Computed values

Within PET-OMat-S (machine-learned potential), orthorhombic Fe₂Mn₂N (Cmmm, #65) (remark: without LO-TO splitting) is found to have an ω_max(Γ) of 643 cm⁻¹.

Within r2SCAN+rVV10, hexagonal ordered Sn₀.₅Si₀.₅O₂ (P6₃mc, #186) (remark: without LO-TO splitting) is found to have an ω_max(Γ) of 1170 cm⁻¹.

Within DFT-PBEsol, tetragonal ZrO₂ (P4₂/nmc, #137) (-2.25% uniaxial strain along [110], other dimensions held) (remark: without LO-TO splitting) is found to have an ω_max(Γ) of 663 cm⁻¹. Measurements on unstrained ZrO2 (tetragonal, P42/nmc) find a highest zone-centre phonon of 648 cm⁻¹ (powder, Raman spectroscopy).

Within revPBE, ZnAg3 (Cmmm) (remark: without LO-TO splitting) is found to have an ω_max(Γ) of 182 cm⁻¹.

Within DFT-PBEsol, trigonal PdNa₂C₂ (P3̄m1, #164) (+2.4% biaxial strain in the (0001) plane, other dimensions held) (remark: without LO-TO splitting) is found to have an ω_max(Γ) of 1835 cm⁻¹. Experimentally, unstrained PdNa2C2 (P-3m1) has a highest zone-centre phonon of 1862 cm⁻¹ (powder, Raman).

tetragonal Al₂InSc₃N₆ (P4mm, #99) was studied in DFT-PBE (remark: without LO-TO splitting), where its ω_max(Γ) equals 786 cm⁻¹.

Al4PAs2Sb (Pmm2) was studied in GFN1-xTB (tight binding) (remark: without LO-TO splitting), where its ω_max(Γ) equals 413 cm⁻¹.

tetragonal Al₂NiRh (P4/mmm, #123) was studied in DFT-PBE (remark: without LO-TO splitting), where its ω_max(Γ) equals 385 cm⁻¹.

In2GaAlS5O (Cm) was studied in SevenNet-l3i5 (machine-learned potential) (remark: without LO-TO splitting), where its ω_max(Γ) equals 464 cm⁻¹.

trigonal GeC (P3m1, #156) (-1.5% biaxial strain in the (0001) plane) was studied in DFT-PBEsol (remark: without LO-TO splitting), where its ω_max(Γ) equals 782 cm⁻¹.

Within MACE-MPA-0 (machine-learned potential), monoclinic SnCoAg₂ (Pm, #6) (remark: without LO-TO splitting) is found to have an ω_max(Γ) of 177 cm⁻¹.

Within PET-OMAD-S (machine-learned potential), hexagonal AlB₂ (P6/mmm, #191) (on the lattice of MgB2) (remark: without LO-TO splitting) is found to have an ω_max(Γ) of 841 cm⁻¹. When unstrained AlB2 (hexagonal AlB2-type, P6/mmm) is measured, the highest zone-centre phonon is 980 cm⁻¹ (Raman scattering).

KLiMn3O6 (C2) was studied in SevenNet-0+D3(BJ) (machine-learned potential) (remark: without LO-TO splitting), where its ω_max(Γ) equals 582 cm⁻¹.

Within PET-OMat-S (machine-learned potential), orthorhombic SnAuAg₂ (Pmmn, #59) (remark: without LO-TO splitting) is found to have an ω_max(Γ) of 135 cm⁻¹.

Within DFT-PBEsol, cubic Ge₇C (P4̄3m, #215) (remark: without LO-TO splitting) is found to have an ω_max(Γ) of 489 cm⁻¹.

Within PET-OMat-S (machine-learned potential), rhombohedral Cu₃Co (R3̄m, #166) (remark: without LO-TO splitting) is found to have an ω_max(Γ) of 262 cm⁻¹.

TiN (Fm-3m) (on the lattice of HfN) was studied in DFT-PBE (remark: without LO-TO splitting), where its ω_max(Γ) equals 302 cm⁻¹.

Within SevenNet-0 (machine-learned potential), hexagonal ordered BiIn₀.₅Ga₀.₅O₃ (P6̄m2, #187) (remark: without LO-TO splitting) is found to have an ω_max(Γ) of 595 cm⁻¹.

AlB2-type ZrB2 (P6/mmm) was studied in PET-OMat-S (machine-learned potential) (remark: without LO-TO splitting), where its ω_max(Γ) equals 748 cm⁻¹.

Within DFT-r2SCAN, cubic HgSr (Pm3̄m, #221) (remark: without LO-TO splitting) is found to have an ω_max(Γ) of 88 cm⁻¹.

B1 AlN (+2% uniaxial strain along [111], other dimensions held) was studied in PBEsol+D3 (remark: without LO-TO splitting), where its ω_max(Γ) equals 467 cm⁻¹. In experiments on AlN (F-43m), the highest zone-centre phonon is 646 cm⁻¹ (film, infrared spectroscopic ellipsometry).

Within PET-OMAD-S+D3(BJ) (machine-learned potential), hexagonal ordered CdCl₁.₅Br₀.₅ (P6̄m2, #187) (remark: without LO-TO splitting) is found to have an ω_max(Γ) of 311 cm⁻¹.

rhombohedral TiMg₂GeO₆ (R3, #146) was studied in rigid-ion Morse (force field) (remark: without LO-TO splitting), where its ω_max(Γ) equals 831 cm⁻¹.

Within DFT-PBEsol, tetragonal ordered Hf₀.₅Zr₀.₂₅Ti₀.₂₅O₂ (P4̄2m, #111) (remark: without LO-TO splitting) is found to have an ω_max(Γ) of 730 cm⁻¹.